DFT (LDA) gives Al2O3 (space group R3m) a computed E_gap of 4.22 eV. As measured, Al2O3 (α, R-3c) has a band gap of 8.8 eV (300 K).

hybrid DFT (HSE06) gives RbYS2 (space group P63/mmc) a computed E_gap of 3.35 eV. As measured, RbYS2 (R-3m) has a band gap of 4.04 eV (doped, band edge in photoluminescence excitation).

hybrid DFT (HSE06) predicts that orthorhombic LuCo2B2 (space group Fddd, No. 70) has a computed E_gap of 0.00 eV.

r2SCANh predicts that tetragonal CuBiO4 (space group I-4, No. 82) has a computed E_gap of 1.35 eV.

v2-sregTM gives rhombohedral ordered In0.8Ga0.2P0.2Sb0.8 (space group R3m, No. 160) a computed E_gap of 0.00 eV.

GW (G0W0@r2SCAN) gives tetragonal beryllium monoxide (space group P42/mnm, No. 136) ((110) biaxial strain, ε = -2%) a computed E_gap of 10.56 eV. Measurements on unstrained BeO (wurtzite, P63mc) find a band gap of 10.6 eV.

RS-DDH predicts that rhombohedral Zn3MoO6 (space group R3, No. 146) ((0001) biaxial strain, ε = +2%) has a computed E_gap of 3.83 eV.

HSE06+D3(BJ) predicts that trigonal dibismuth triselenide (space group P-3m1, No. 164) has a computed E_gap of 0.97 eV. In experiments on Bi2Se3 (trigonal layered, R-3m), the band gap is 0.2 eV (optical measurement).

RS-DDH gives rhombohedral SrAg6F8 (space group R-3, No. 148) (under uniaxial strain of +3% in the [1-100] direction, other dimensions fixed) a computed E_gap of 3.38 eV.

DD-r2SCANH gives monoclinic SrMg3SnN4 (space group Cm, No. 8) a computed E_gap of 2.61 eV.

hybrid DFT (HSE06) gives rhombohedral TiW4 (space group R-3m, No. 166) (at the lattice parameters of TiTa4) a computed E_gap of 0.00 eV.

DFT (r2SCAN) gives rhombohedral Au2PdSn (space group R3m, No. 160) (at the lattice parameters of Au2CuSn) a computed E_gap of 0.00 eV.

hybrid DFT (HSE06) predicts that Sn3Si5 (space group R3m) has a computed E_gap of 0.51 eV.

DFT (r2SCAN) gives orthorhombic LaAg2Au2In (space group Imm2, No. 44) a computed E_gap of 0.00 eV.

r2SCAN+SOC predicts that hexagonal ruthenium monoboride (space group P63/mmc, No. 194) has a computed E_gap of 0.00 eV.

hybrid DFT (HSE06) gives tetragonal ordered Cs0.25Rb0.75CaAs0.5Sb0.5 (space group I4mm, No. 107) a computed E_gap of 2.08 eV.

MGGAC gives orthorhombic Hf2NbRh6Zn3 (space group Immm, No. 71) (ε_[010] = -2.25%, uniaxial) a computed E_gap of 0.00 eV.

hybrid DFT (HSE06) gives Mg2PbI6 (space group C2/m) a computed E_gap of 3.34 eV.

rMGGAC gives CsZnAs (space group P-6m2) a computed E_gap of 1.38 eV.

DFT (r2SCAN) gives orthorhombic VMoPt4 (space group Pmmm, No. 47) a computed E_gap of 0.00 eV.

HSE03 gives Cu2ZnSiSe4 (space group I-42m) a computed E_gap of 1.38 eV. Measurements on Cu2ZnSiSe4 (wurtz-stannite, Pmn21) find a band gap of 2.15 eV (indirect, E perpendicular to c, extrapolated to 0 K).

optB88-vdW gives Rb3KBr4F4 (space group Amm2) a computed E_gap of 1.83 eV.

HSE12s+SOC predicts that trigonal CoNiCuAl2 (space group P3m1, No. 156) has a computed E_gap of 0.00 eV.

hybrid DFT (HSE06) gives LiBrF4 (space group I-4) a computed E_gap of 5.25 eV.